Simulation summary

With WC, we obtain for TlGaTe2 (space group I4/mcm) a formation energy from the elements of -0.33 eV atom⁻¹.

Calculations on Y2Lu2S3O3 (space group C2) with PBE yield a formation energy from the elements of -2.67 eV atom⁻¹.

Calculations on Sn3Ge5Si4C4 (space group Cm) with LDA (remark: doubtful: it includes the strain energy of another functional's geometry) yield a formation energy from the elements of 0.21 eV atom⁻¹.

Calculations on InAl3P2O10 (space group P1) with PBE (remark: doubtful: it includes the strain energy of another functional's geometry) yield a formation energy from the elements of -2.35 eV atom⁻¹.

With PBEsol, we obtain for InAl3Sb3N (space group R3m) a formation energy from the elements of -0.11 eV atom⁻¹.

Calculations on Hg3CdSeTe3 (space group Cm) with PBE yield a formation energy from the elements of -0.24 eV atom⁻¹.

With PBEsol, we obtain for FeNaAs (space group P4/nmm) a formation energy from the elements of -0.27 eV atom⁻¹.

Calculations on TiZrSr2O6 (space group Pmm2) with r2SCAN (remark: doubtful: it includes the strain energy of another functional's geometry) yield a formation energy from the elements of -3.52 eV atom⁻¹.

With PBE, we obtain for HfZr2CN2 (space group I4mm) a formation energy from the elements of -1.53 eV atom⁻¹.

With PBE, we obtain for a sheet of Si2Ge4As3P3 a formation energy from the elements of -0.06 eV atom⁻¹.

Calculations on MoNbAs2 (space group P21/m) with PBE yield a formation energy from the elements of -0.42 eV atom⁻¹.

With PBE+D3(BJ), we obtain for ZnCdAsPS6 (space group P1) a formation energy from the elements of -0.41 eV atom⁻¹.

Calculations on ilmenite BiNaO3 (space group R-3) with PBEsol yield a formation energy from the elements of -1.21 eV atom⁻¹.

With r2SCAN, we obtain for CdMgSTe (space group R3m) (remark: doubtful: it includes the strain energy of another functional's geometry) a formation energy from the elements of -0.93 eV atom⁻¹.

With PBE, we obtain for FeB-type PtY (space group Pnma) (remark: doubtful: it includes the strain energy of another functional's geometry) a formation energy from the elements of -1.23 eV atom⁻¹. Experimentally, it has a formation enthalpy of -208 kJ/mol (powder, direct synthesis calorimetry at 1473 K).

With MACE-MPA-0+D3(BJ) (machine-learned potential), we obtain for NbYO4 (space group P21) a formation energy from the elements of -3.22 eV atom⁻¹.

Calculations on Nb2TaB2 (space group P4/mbm) with PET-OMat-S (machine-learned potential) yield a formation energy from the elements of -0.65 eV atom⁻¹.

With AM05, we obtain for NbTa3N4 (space group C2) a formation energy from the elements of -1.44 eV atom⁻¹.

With PET-MAD-S 1.6 (machine-learned potential), we obtain for InAl4P3Sb2 (space group Cm) a formation energy from the elements of -0.43 eV atom⁻¹.

With PBE, we obtain for ZrHf5N4 (space group Pm) a formation energy from the elements of -1.47 eV atom⁻¹.

Calculations on VWSi (space group P-62m) with PBEsol yield a formation energy from the elements of -0.31 eV atom⁻¹.

Calculations on IrRu2HfO8 (space group P2/m) with MACE-MPA-0 (machine-learned potential) yield a formation energy from the elements of -1.66 eV atom⁻¹.

Calculations on In4B2As3P3 (space group P1) with PET-OMAD-S (machine-learned potential) yield a formation energy from the elements of -0.05 eV atom⁻¹.

Calculations on Pb2CO3Br2 (space group P4/mbm) with SCAN (remark: doubtful: it includes the strain energy of another functional's geometry) yield a formation energy from the elements of -1.41 eV atom⁻¹.